bismuth phosphide (R3m), P = 0.5 GPa by BEEF-vdW -> mean atomic volume 26.8 Å³ per atom
SmLuSi (I4/mmm), at the lattice parameters of SmScSi by DFT (PBEsol) -> DOS within ~0.2 eV of EF 3.976 states/eV per atom, spin polarization near the Fermi level 92.67 %, maximum atom-resolved spin moment 5.467 μ_B
CoPd5 (R32) by MEAM (force field) -> mean atomic volume 14.0 Å³ per atom
CdZn2S3 (P3m1) by GW (G0W0@PBE) -> calculated smallest valence-to-conduction band gap at the same k-point 2.424 eV
C7H5Br2NO2 (P-1), -3% [001] uniaxial strain by r²SCAN+D3(BJ) -> mean atomic volume 12.0 Å³ per atom; vs experiment: unstrained C7H5Br2NO2 (P-1): volume = 12.35 Å³/atom (293 K, diffraction)
Ba2MgRhO6 (Fm-3m) by rSCAN (remark: not the ground state) -> DOS within ~0.2 eV of EF 0.162 states/eV per atom, spin polarization near the Fermi level -72.61 %, maximum atom-resolved spin moment 1.396 μ_B
AuNiF6 (R-3) by DFT (r2SCAN) -> mean atomic volume 12.4 Å³ per atom
Rn (P6_3/mmc) by rVV10 -> incompressibility 7 GPa
ZrTeSe4 (C2/m), -3% biaxial strain in the (100) plane by DFT-LDA -> calculated Eg 0.42 eV
ZnSi2O5 (C2/c) by DFT (r2SCAN) -> E_form -2.62 eV per atom
NbWMn4 (P-3m1), +2% biaxial strain in the (0001) plane by PET-MAD-S 1.6 (machine-learned potential) -> elastic strain energy 9.661 meV atom⁻¹, half-trace of the in-plane stress tensor (compression negative) 5.626 GPa
Mn3Ni (I4/mmm) by PET-OMat-S (machine-learned potential) (remark: without LO-TO splitting) -> highest-frequency Γ mode without LO–TO splitting 257 cm⁻¹
LaYScGaC (Pmmm), (001) in-plane biaxial strain of +0.8% by DFT (r2SCAN) -> calculated Eg 0.00 eV
YScAl4N6 (Pm), +2.4% [001] uniaxial strain by DFT-LDA -> calculated Eg 1.21 eV
CuHg2AlTe4 (Pmn21) by evGW@r²SCAN -> calculated smallest valence-to-conduction band gap at the same k-point 0.618 eV, median energy of optical transitions 3.691 eV
Mg2ZnCdO4 (C2/m) by DFT (PBEsol) (remark: without LO-TO splitting) -> highest-frequency Γ mode without LO–TO splitting 538 cm⁻¹
cubic zirconium dioxide (Fm-3m) by rigid-ion Morse (force field) -> energy difference ΔE with respect to the Pca21 phase 17.92 meV atom⁻¹
Zn5HgSSe5 (R3) by DFT (PBEsol) -> mean atomic volume 22.7 Å³ per atom
PtNb2S6 (C2/m) by r²SCAN+D3(BJ) -> DOS within ~0.2 eV of EF 0.134 states/eV per atom
Co2Al2Si (P-3m1) by DFT (r2SCAN) -> mean atomic volume 12.7 Å³ per atom
Cs4Mg2SnSi (Amm2) by DFT (r2SCAN) -> incompressibility 12 GPa
Ti2FeIr2PdAl2 (P-4m2) by hybrid DFT (HSE06) -> calculated Eg 0.00 eV
Ga2Al2N3As (Cm) by DFT (PBEsol) -> mean atomic volume 13.5 Å³ per atom
Ti4IrZn3 (Pmmm) by OFR2 (remark: doubtful: it includes the strain energy of another functional's geometry) -> E_form -0.40 eV per atom
Hf3Ti2In3 (Immm), shear strain of +3.6% between the [001] and [100] directions by hybrid DFT (HSE06) -> calculated Eg 0.00 eV
Ti2Fe2Ir4CoNi3Ga4 (Fmm2) by DFT (PBEsol) -> D_calc 12.10 g/cc, average nearest-neighbor distance 2.544 Å, a 7.714 Å, cell parameter along the b axis 7.719 Å, length of lattice vector c 13.74 Å, Ti-site bond length averaged over the 12 nearest neighbours 2.652 Å
In8AlGaP6Sb4 (C2), shear strain of +4.5% between the [100] and [010] directions by hybrid DFT (HSE06) -> calculated smallest valence-to-conduction band gap at the same k-point 0.562 eV, elastic strain energy 6.974 meV atom⁻¹, shear stress 1.773 GPa
N (C2221), at 2 GPa by rev-vdW-DF2 -> mean atomic volume 16.1 Å³ per atom
Ni5Cu2Al7 (Cmmm) by PET-OMat-S (machine-learned potential) -> G_Hill 65.92 GPa, VRH-averaged elastic modulus E 171.9 GPa, VRH Poisson's ratio 0.304, isotropic aggregate VP 6.312 km s⁻¹, polycrystalline shear wave velocity 3.352 km s⁻¹, Debye temperature ΘD from the average sound velocity 482.8 K
C18H22Al2O4Se2 (P-1) by HSE06+D3 -> a 7.184 Å, cell parameter along the b axis 8.133 Å, length of lattice vector c 9.796 Å, D_calc 1.600 g/cc, average nearest-neighbor distance 1.185 Å, smallest first-neighbour distance of selenium 1.900 Å; vs experiment: a = 7.582, b = 7.859, c = 9.786 Å (single crystal, 163 K, single-crystal X-ray diffraction, on the paper's own axes)
Al2BN2As (P3m1) by r²SCAN-L -> E_form -0.71 eV per atom
SC16 GaAs (Pa-3), +2% uniaxial strain along [110] by hybrid DFT (HSE06) -> elastic strain energy 3.077 meV atom⁻¹, σ_uniaxial (tensile > 0) 2.319 GPa